First-principles data

Q: What does HSE06 hybrid DFT give for Mg2Cd2ZnS5 (Imm2, no. 44)?
A: The calculated band gap is 3.06 eV.

Q: What does r2SCAN meta-GGA give for neutral V_Ni (next to 11 Al and 1 Ni) in Ni3Al8 (C2/m, no. 12) (33-site supercell)?
A: The density of states within about 0.4 eV of the Fermi level is 0.447 states/eV per atom.

Task: estimate the DFT (PBEsol) result for a neutral Pt vacancy (next to 4 Mn and 8 Pt) in MnCoPt6 (P4/mmm) (32-atom cell, from the pure elements) (remark: not the ground state).
Answer: defect formation energy 1.75 eV

Q: What does HSE06 hybrid DFT give for Ca2BN2F (Pnma, no. 62)?
A: The lattice constant a is 9.167 Å, the lattice constant b is 3.657 Å and the lattice constant c is 9.991 Å.
Measurements on it find a = 9.182 Å (single crystal, single-crystal diffraction, on the paper's own axes).